First-principles data

At the SevenNet-l3i5 (machine-learned potential) level, MgLaLuGe2 (Cmmm) shows a volume of 23.7 Å³ per atom.

According to DFT-PBEsol, BaSe3 (P-42_1m) (uniaxial strain ∥ [100]: -1.5%) has a volume of 26.8 Å³ per atom. Experimentally, unstrained BaSe3 (P-421m) has a volume of 28.15 Å³/atom (diffraction).

At the PET-OMat-S (machine-learned potential) level, Sr3Zr2NbO9 (P-3m1) (uniaxial strain ∥ [11-20]: +2.25%) shows a volume of 14.4 Å³ per atom.

According to MACE-MPA-0 (machine-learned potential), InNa3O2 (Pmmm) has a volume of 17.8 Å³ per atom.

At the DFT-PBEsol level, Ni6Si2Ge (P-6) shows a volume of 11.0 Å³ per atom.

According to PET-OMAD-S (machine-learned potential), InGaPAs (P3m1) (+1.2% biaxial strain parallel to (0001)) has a volume of 24.5 Å³ per atom.

According to DFT-PBEsol, LiOsSi2O6 (Fm-3m) has a volume of 10.7 Å³ per atom.

At the DFT-PBE level, RuRh (R-3m) (-1.5% biaxial strain parallel to (11-20)) shows a volume of 13.6 Å³ per atom.